Simulation summary

r²SCAN predicts that In₅Sc₃ (Cmmm, orthorhombic) has a volume per atom of 22.5 Å³/atom. r²SCAN gives GaEr₃S₆ (Cmc2₁, orthorhombic) a volume per atom of 22.2 Å³/atom. Measurements on it find a volume of 21.75 Å³/atom (diffraction). G₀W₀@r2SCAN, before the exciton predicts that Zn2GeSiN4 (P21) has a one-shot GW bandgap before subtracting the exciton binding energy of 4.45 eV. r²SCAN gives TlHf₂N (101̄1) (P6₃/mmc, hexagonal) a work function Φ of 3.83 eV. r²SCAN gives Zn₂PtTi (Fm3̄m, cubic) a calculated energy band gap of 0.00 eV. r2SCAN+rVV10 predicts that inverse spinel SnZn₂O₄ (Imma, orthorhombic) has an energy of the next band above the CBM at the same k-point, relative to the CBM of 3.39 eV, a closest approach in energy of the top valence band to the next lower band around the VBM of 0.23 eV, a hole effective mass in the lightest direction of 0.78 m_e, a depth of the highest opposite-spin valence state below the valence band maximum of 0.00 eV and an energy separation between the highest and second-highest valence bands at the VBM k-point of 0.31 eV. the study of a defect (r2SCAN, against HSE06's band edges) predicts that an oxygen vacancy in TlRb₃O₃ (P2₁/c, monoclinic) has an energy to form one oxygen vacancy in the most reducing (O-poor) limit, with the Fermi level at the centre of the band gap of 0.16 eV. the study of doping limits (r2SCAN, against HSE06's band edges) gives IrSiTe (Pbca) an n-type Fermi-level pinning position below the conduction band edge of -0.95 eV and a p-type doping limit above the VBM of 0.03 eV. the study of doping limits (r2SCAN, against HSE06's band edges) gives CdBaO₂ (Pnma, orthorhombic) an n-type Fermi-level pinning position below the conduction band edge of -0.61 eV and a p-type doping limit above the VBM of 0.41 eV. r2SCAN+U+rVV10 gives PdLa₄O₈ (Cmmm, orthorhombic) an enthalpy of formation of -3.00 eV per atom. HSE06 without dispersion (on r2SCAN+rVV10's structures) predicts that CrSiTe3 (R-3) (scheme: MBD-FI, parts: layers) has an exfoliation energy (HSE06, no vdW correction) of -0.8 meV/Å^2. r²SCAN gives the (013) surface of RbHf2Se6 (Immm) a work function Φ of 4.34 eV.